InZnLa₄ (space group C2/m, no. 12) by DFT (r2SCAN) => mean atomic volume 32.1 Å^3/atom
Cr₁₂Ga₂Zn₃S₂₄ (space group I-4m2, no. 119) by DFT (r2SCAN) => E_f -1.04 eV per atom
AgRhSc₂ (space group Fm-3m, no. 225) by DFT (r2SCAN) => partial DOS of Sc 3d states at EF per eV and Sc atom 0.66, partial DOS of Rh 4d states at EF per eV and Rh atom 0.38, partial DOS of Ag 4d states at EF per eV and Ag atom 0.080
Zr₄C₂SbAs (space group P-6m2, no. 187) by DFT (r2SCAN) => dNN(Zr–C) 2.34 angstrom, dNN(Zr–As) 2.75 angstrom, dNN(Zr–Sb) 3.02 angstrom
InZnPt₂Sr (space group I-4m2, no. 119) by DFT (r2SCAN) => magnitude of CQ(Zn) 2.38 MHz, max. NQR freq. (Zn) 0.715 MHz, principal component of the electric field gradient at the indium site -1.20 ×10²¹ V/m², quadrupole asymmetry parameter for indium 0.00, magnitude of CQ(In) 22.4 MHz, max. NQR freq. (In) 3.73 MHz
PdPbRbF₆ (space group Imma, no. 74) by DFT (r2SCAN) => calculated E_gap 1.34 eV
Ga₃InCu₄Y₂ (space group P-4m2, no. 115) by DFT (r2SCAN) => CIELAB lightness L* 75, CIELAB a* 10, b* value 5, C*ab 12
C₂₀H₂₀N₄ (space group P-1, no. 2) by r2SCAN+rVV10 shifted to the HSE06 gap => E_onset (direct absorption, α = 1/μm) 3.93 eV, calculated onset–gap separation (E_onset − E_gap) 0.07 eV, E_onset (direct absorption, α = 10/μm) 5.18 eV, absorption coefficient at 589 nm from direct transitions 0.00 per μm, ideal solar cell efficiency for a 0.5 μm thick absorber with direct absorption only 0.1 %
Co₂Zr₃Sc₂ (space group C2/m, no. 12) by DFT (r2SCAN) (remark: metallic, and in good metals electrons carry most of the heat) => B/G 2.11, longitudinal sound velocity vL 5.03 km/s, transverse speed of sound 2.71 km/s, mean sound velocity vm 3.02 km/s, θD 333 K, κph,min 0.79 W/m-K
Ag2CdI4 (space group I-42m) by r2SCAN+rVV10 shifted to the HSE06 gap => ordinary-ray index of refraction at a wavelength of 589 nm 2.24, n (E ∥ c, λ = 589 nm) 2.22
AlIr₄La₂Ge₃ (space group P-4m2, no. 115) by DFT (r2SCAN) => bulk modulus B0 158 GPa
CuSmBaTeSe₂ (space group Cmcm, no. 63) by hybrid DFT (HSE06) (remark: 4f levels left out) => calculated E_gap 1.42 eV
BiPtNi (space group P-3m1, no. 164) by r2SCAN+rVV10 => bulk modulus B0 68 GPa
KThSb2Se6 (space group P21/c) by r2SCAN+rVV10 => conduction-band effective mass 0.50 m_e
AuRhTa₆ (space group Pm-3, no. 200) by DFT (r2SCAN) => imaginary part of the interband dielectric function at 3 eV 17, imaginary part of the interband dielectric function at 5 eV 9.9
Ag₆SeS₂ (space group C2/m, no. 12) by DFT (r2SCAN) => mean atomic volume 23.4 Å^3/atom
Sn₂AgCuBa (space group I-4m2, no. 119) by DFT (r2SCAN) => average imaginary part of the interband relative permittivity (800–2500 nm) 11
CrNiPt3 (space group Cmcm) by DFT (r2SCAN) => total magnetic moment per atom 0.00 μB per atom
AlRu₃Ti₄ (space group Pmmm, no. 47) by DFT (r2SCAN) => E_f -0.70 eV per atom
AlHf₄C₂Sb (space group P-6m2, no. 187) by DFT (r2SCAN) => reflectivity at 450 nm 43 %, reflectivity at 550 nm 52 %, reflectivity at 633 nm 56 %, reflectivity at 650 nm 56 %
GaAu₅Sb (space group P4/mmm, no. 123) by DFT (r2SCAN) => principal component of the electric field gradient at the gallium site 0.37 ×10²¹ V/m², quadrupole asymmetry parameter for gallium 0.00, magnitude of CQ(Ga) 1.52 MHz, max. NQR freq. (Ga) 0.759 MHz, principal component of the electric field gradient at the antimony site 11.1 ×10²¹ V/m², quadrupole asymmetry parameter for antimony 0.00
Cr₃BO₆ (space group Pnma, no. 62) by r2SCAN+U => bulk modulus B0 219 GPa
SnNiOS (space group P-1, no. 2) by DFT (r2SCAN) => elastic stiffness constant C24 5.5 GPa, elastic stiffness constant C25 -0.2 GPa, elastic stiffness constant C26 3.7 GPa, elastic stiffness constant C34 -4.4 GPa, elastic stiffness constant C35 0.6 GPa, elastic stiffness constant C36 3.4 GPa
C₁₈H₂₀N₂S₂ (space group P-1, no. 2) by r2SCAN+rVV10 => mean atomic volume 9.2 Å^3/atom [experiment: volume = 10.04 Å³/atom (298 K, diffraction)]
C15H8Co2MoO8 (space group P-1) by r2SCAN+rVV10 => E_f -0.36 eV per atom
CrAg₂Cl₆ (space group P-1, no. 2) by hybrid DFT (HSE06) => calculated direct band gap 0.10 eV
CoCuKBr₅ (space group C2/c, no. 15) by r2SCAN+U+rVV10 => E_f -0.87 eV per atom
PtCoPr₂O₆ (space group P2₁/c, no. 14) by r2SCAN+U => conduction-band effective mass 2.50 m_e
PdNi₂Sc₃ (space group P4/mmm, no. 123) by DFT (r2SCAN) (remark: metallic, and in good metals electrons carry most of the heat) => carrier thermal conductivity at 300 K according to the Wiedemann–Franz law 69 W/m-K, B/G 2.51, longitudinal sound velocity vL 5.46 km/s, transverse speed of sound 2.79 km/s, mean sound velocity vm 3.12 km/s, θD 366 K, κph,min 0.95 W/m-K
SiAs (space group Cmc2₁, no. 36) by r2SCAN+rVV10 => effective hole mass for density of states calculations 1.9 m_e, effective valence band density of states (300 K) 6.6e+19 cm^-3, energy spacing of the two uppermost valence bands 0.06 eV
ZrAg₂Rb₂SeS₃ (space group P1, no. 1) by r2SCAN+rVV10 => conduction-band density-of-states effective mass 0.41 m_e, effective density of states at the conduction band edge at 300 K 6.7e+18 cm^-3, energy distance from the lowest conduction band to the next 0.58 eV, effective hole mass 0.94 m_e, effective hole mass for density of states calculations 2.4 m_e, effective valence band density of states (300 K) 9.6e+19 cm^-3
HfTiAu (space group P4/nmm) by DFT (r2SCAN) => E_f -0.38 eV per atom